We ran SCAN+rVV10 on a neutral N interstitial in RhCu2Al3 (space group P-3m1) (36-atom cell) and found that its density of states within about 0.4 eV of the Fermi energy is 0.259 states/eV per atom. When a two-dimensional structure of NaCN4H3O (space group No. 51) (2 layers) is calculated with HSE06+D3, the thickness d from the bottommost to the topmost atom is 10.60 Å and the average interlayer spacing is 5.648 Å. We ran DFT-PBEsol on VWN2 (space group No. 156) and found that its density of states within about 0.4 eV of the Fermi energy is 0.415 states/eV per atom. We ran DFT-r2SCAN on Mn substituting for Cr (site 2 of 4) in Cr2Nb2C3Si (space group P3m1) (25% Mn) and found that its density of states within about 0.4 eV of the Fermi energy is 0.418 states/eV per atom, its spin polarization near the Fermi level is 21.77 %, its net spin magnetisation per cell is 9.367 μB and its maximum site-projected spin moment is 2.935 μB. We ran r²SCAN-L on Rh replacing Ta (site 1 of 2) in triclinic bismuth orthotantalate (1 in 4) and found that its calculated largest Eg near the Fermi energy is 1.205 eV and its calculated E_gap (HOMO-LUMO) is 0.016 eV. In the lab, undoped BiTaO4 (P-1) shows a band gap of 2.77 eV (powder, UV-visible diffuse reflectance). When the (110) surface plane of ZrNbMn2 (space group No. 123) (6.5 Å film) is calculated with PBEsol+DMFT, the long-time d-shell moment in the paramagnet (maximum over sites) is 1.537 μB, the maximum short-time (τ = 0) d-shell moment is 2.468 μB and the mass enhancement m*/m is 2.308. When the (010) surface plane of Rb2NaMnO4 (space group No. 11) (5.9 Å film) is calculated with DFT-PBEsol, the surface energy per unit area is 0.3 J/m^2. When WMoS2Se2 (space group No. 10) is calculated with HSE06+D3, the unit-cell parameter a is 5.547 Å, the b-axis length is 3.201 Å, the unit-cell parameter c is 12.84 Å, the mass density is 7.311 g/cc, the mean nearest-neighbor separation is 2.427 Å and the β angle of the conventional unit cell is 90.01 degrees. We ran SG4 on C replacing N in Sc3SnN2 (space group No. 194) (1 in 12) and found that its density of states within about 0.4 eV of the Fermi energy is 0.266 states/eV per atom. We ran OFR2 on Zr2VAl3 (space group R-3m) and found that its density of states within about 0.4 eV of the Fermi energy is 0.870 states/eV per atom. We ran DFT (LDA) on Ba2SrAl2As4 (space group P-1) and found that its calculated E_gap (HOMO-LUMO) is 0.185 eV. We ran DFT-PBEsol on Ca2Pd2In3 (space group No. 12) and found that its calculated band-gap energy is 0.0 eV. We ran DFT-HSE06 on RhZn (space group Pm-3m) (remark: doubtful: it includes the strain energy of another functional's geometry) and found that its formation enthalpy is -0.5 eV/atom. When the (100) surface plane of PdGa3 (space group No. 63) (8.5 Å film) is calculated with DFT-r2SCAN, the workfunction is 4.1 eV. We ran DFT-HSE06 on the (11-20) surface of CsAcTe2 (space group R-3m) (9.7 Å film) and found that its mean nearest-neighbor separation is 3.370 Å, its slab thickness between the outermost nuclei is 7.630 Å and its minimum interatomic distance is 3.169 Å. We ran DFT (LDA) on a neutral Na vacancy in K2NaInBr4 (space group No. 10) (32-atom cell) and found that its net spin magnetisation per cell is 0.926 μB and its maximum site-projected spin moment is 0.083 μB. When the (101) surface plane of MgPd5Ag4 (space group No. 123) (9.3 Å film) is calculated with r²SCAN+rVV10, the surface energy per unit area is 1.8 J/m^2. We ran HSEsol on the (101) surface plane of BaMn2Bi2 (space group No. 139) (8.6 Å film) (remark: not the ground state) and found that its workfunction is 4.1 eV. When Sc replacing La in LaFe (space group No. 166) (1 in 14) is calculated with DFT-r2SCAN, the density of states within about 0.4 eV of the Fermi energy is 1.046 states/eV per atom, the spin polarization near the Fermi level is -34.12 %, the net spin magnetisation per cell is 25.68 μB and the maximum site-projected spin moment is 2.660 μB. When As replacing S in CuHfNS (space group No. 166) (1 in 8) is calculated with MACE-MPA-0 (machine-learned potential), the substitution energy is 1.2 eV. We ran DFT-PBEsol on W replacing Ta in TaV2Si6 (space group No. 21) (1 in 4) and found that its density of states within about 0.4 eV of the Fermi energy is 0.414 states/eV per atom. We ran PBEsol+SOC on Li3PrSb2 (space group No. 164) and found that its density of states within about 0.4 eV of the Fermi energy is 1.060 states/eV per atom, its maximum site-projected spin moment is 1.952 μB and its largest single-atom μ_orb (magnitude) is 2.160 μB. We ran DFT-HSE06 on Nb4NiP (space group No. 124) (remark: doubtful: it includes the strain energy of another functional's geometry) and found that its formation enthalpy is -0.5 eV/atom. When a (001) film of IrPt (about 8 Å thick, with Rh for the outermost Ir) is calculated with DFT (LDA), the density of states within about 0.2 eV of the Fermi energy is 1.372 states/eV per atom. When a neutral Zn vacancy in TiNiZnIn (space group No. 216) (32-atom cell, from the pure elements) is calculated with DFT-PBEsol, the E_form is -0.3 eV. When the (010) surface plane of HfTa5Mn6 (space group No. 65) (19.4 Å film) is calculated with DFT-PBEsol, the mean nearest-neighbor separation is 2.598 Å, the slab thickness between the outermost nuclei is 17.21 Å and the minimum interatomic distance is 2.562 Å. We ran PET-OMat-S (machine-learned potential) on Pt replacing W (next to 6 Se) in W3MoSe3Te5 (space group No. 156) (1 in 9) (remark: doubtful: it includes the strain energy of another functional's geometry) and found that its substitution energy is 1.9 eV. We ran MVS on Rh2AsBi (space group No. 14) and found that its calculated band-gap energy is 0.0 eV. When BaBi2O4 (space group No. 166) is calculated with SevenNet-0+D3(BJ) (machine-learned potential) (remark: without LO-TO splitting), the highest optical phonon frequency at Γ is 657 cm-1. When the (100) surface plane of PdAu2Sn6 (space group No. 12) (20.2 Å film) is calculated with vdW-DF-cx, the density of states within about 0.2 eV of the Fermi energy is 0.462 states/eV per atom. When FeAuSb4 (space group P21/c) is calculated with MACE-MPA-0 (machine-learned potential), the formation enthalpy is 0.0 eV/atom. We ran MACE-MPA-0 (machine-learned potential) on the (100) surface of HfNiGe2 (space group Pmn21) (5.8 Å film) and found that its surface energy per unit area is 1.3 J/m^2.